When Rb2SnSb2Se6 [P-3, #147] is calculated with r²SCAN+rVV10, the cell volume per atom is 31.9 Å^3/atom. As measured, C9H11IO3 (P-1) has a volume of 10.49 Å³/atom (295 K, diffraction). When C9H11IO3 [P-1] is calculated with r²SCAN+rVV10, the cell volume per atom is 9.8 Å^3/atom. We ran r²SCAN+U on MgMnO2 [P21/m, #11] and found that its cell volume per atom is 10.2 Å^3/atom. We ran r2SCAN on LaPdAl [Pbcm, #57] and found that its cell volume per atom is 21.9 Å^3/atom.